Simulation summary

Task: estimate the rev-vdW-DF2 result for Sn2Ge3SeTe4 in R3m, no. 160 (-2.4% isotropic strain within the (11-20) plane).
Answer: energy difference ΔE with respect to the unstrained lattice 8.494 meV/atom and half-trace of the in-plane stress tensor (compression negative) -2.026 GPa

Q: What does PBEsol on HSE06 bands + SOC give for B2PSb in R3m (remark: doubtful)?
A: The direction-averaged hole drift mobility at 300 K is 2610 cm²/Vs, the in-plane (ab) hole mobility at 300 K is 3378 cm²/Vs, the μh (∥ c, 300 K) is 1073 cm²/Vs, the μh (strain-plane average, 300 K) is 2225 cm²/Vs and the hole drift mobility perpendicular to the plane of strain (T = 300 K) is 3378 cm²/Vs.

Q: What does LDA (VWN) give for Mo in Im-3m, no. 229?
A: The DOS within ~0.2 eV of EF is 0.634 states/eV per atom, the mean magnitude of the group velocity on the Fermi surface is 7.867 10⁵ m/s, the direction-averaged ωp is 8.693 eV and the direction-averaged resistivity scaling figure of merit (ρ0λ) is 5.957 10⁻¹⁶ Ω m².
Experiment gives it a plasma energy of 7.46 eV (Drude fit by eye to infrared optical constants). Experiment gives Mo (Im-3m) a product of resistivity and mean free path of 6.2 10⁻¹⁶ Ω m² (film, 295 K, by Fuchs' model, Fuchs-Sondheimer fit of resistivity against thickness).

Q: What does rSCAN give for Hf2CSe in R-3m, no. 166 (remark: doubtful: it includes the strain energy of another functional's geometry)?
A: The formation energy is -1.3 eV per atom.

Q: What does PBEsol give for AlB2 in P6/mmm?
A: The unit-cell edge length a is 2.999 Å, the c-axis length is 3.259 Å, the mass density is 3.179 g/cm³ and the mean NN distance is 1.947 Å.
When it is measured, a = 3.01, c = 3.26 Å (AlB2 type) and the density is 3.19 g/cm³ (298 K).

Task: estimate the rVV10 result for Ge2Bi2TeSe5 in Cm, no. 8.
Answer: compression modulus 28 GPa

Task: estimate the PET-OMat-S (machine-learned potential) result for RbSbTe2 in R3m, no. 160.
Answer: compression modulus 24 GPa

Q: What does PBEsol give for scheelite-type AgReO4 (remark: doubtful: the pseudopotential, basis or grid may have caused an error)?
A: The unit-cell edge length a is 5.342 Å and the mean NN distance is 1.873 Å.
Experimentally, it has a = 5.35 Å (scheelite type).

Task: estimate the vdW-DF2 result for Cu4SnPbTe6 in Cm.
Answer: calculated band gap 0.0 eV

Q: What does SOGGA give for zinc-blende BP (-1.2% isotropic strain within the (111) plane)?
A: The energy difference ΔE with respect to the unstrained lattice is 4.991 meV/atom and the half-trace of the in-plane stress tensor (compression negative) is -5.799 GPa.

Task: estimate the HISS result for Sc2Zn3Ge in R-3m, no. 166.
Answer: DOS within ~0.2 eV of EF 0.400 states/eV per atom, Hill shear modulus 48.93 GPa, Young's modulus (Voigt–Reuss–Hill average) 123.1 GPa, C11 172.7 GPa, C12 56.11 GPa and C13 66.29 GPa

Task: estimate the PBEsol result for Sc2AuZnSi2 in P-6m2 (on the lattice of La2AuZnSi2).
Answer: mean NN distance 2.699 Å and average Sc-site bond length (12 nearest neighbors) 3.260 Å

Q: What does MACE-MPA-0 (machine-learned potential) give for ZrScRh10 in C2/m?
A: The Hill shear modulus is 106.5 GPa, the Young's modulus (Voigt–Reuss–Hill average) is 273.9 GPa, the maximum zone-centre phonon frequency ω_max of the modelled cell is 224.0 cm⁻¹, the mixing enthalpy with respect to Cmmm ZrRh5 and Cmmm ScRh5 is 1.801 meV/atom, the Hill-averaged Poisson ratio is 0.286 and the polycrystalline longitudinal elastic wave velocity vl is 5.744 km/s.

Task: estimate the r²SCAN result for YIn4P5 in I-4m2, no. 119 (remark: without LO-TO splitting).
Answer: ω_max(Γ) 346 cm⁻¹

Q: What does LDA give for hexagonal BN (+0.75% uniaxial strain parallel to [1-100])?
A: The calculated Eg (direct) is 4.454 eV.
As measured, BN (hexagonal (layered), P63/mmc) has a smallest direct gap of 6.42 eV (film, 300 K, photocurrent excitation spectroscopy).

Q: What does SOGGA give for LaAg2Ga2 in I4/mmm, no. 139?
A: The DOS within ~0.2 eV of EF is 0.557 states/eV per atom.

Q: What does HSE06 give for Ba2Al4Si3Ge in P-4m2, no. 115?
A: The compression modulus is 62 GPa.

Task: estimate the r²SCAN result for Ta5Pt in C2/m (+1.5% biaxial strain in the (100) plane, other dimensions held).
Answer: lowest optical-branch frequency at the BZ center (negative for an imaginary mode) 90.39 cm⁻¹

Task: estimate the r²SCAN result for ZrSSe in Pnma, no. 62.
Answer: unit-cell edge length a 9.831 Å, b 3.934 Å, c-axis length 6.799 Å, mass density 5.109 g/cm³ and mean NN distance 2.646 Å

Q: What does r²SCAN give for Co2AuSn2 in P3m1, no. 156 (at 3 GPa)?
A: The unit-cell edge length a is 4.265 Å, the c-axis length is 5.298 Å, the mass density is 10.99 g/cm³, the mean NN distance is 2.557 Å and the average Co-site bond length (11 nearest neighbors) is 2.702 Å.

Task: estimate the GFN1-xTB (tight binding) result for GeSi3C4 in P-4m2, no. 115.
Answer: calculated Eg (direct) 2.325 eV

Q: What does HSE06 give for SrSnS3 in Pnma, no. 62?
A: The calculated band gap is 1.5 eV.

Task: estimate the PBEsol result for Cd3Ag3Al2 in P-62m, no. 189.
Answer: compression modulus 78 GPa

Q: What does r²SCAN give for LaPdAs in I41md?
A: The DOS within ~0.2 eV of EF is 0.381 states/eV per atom.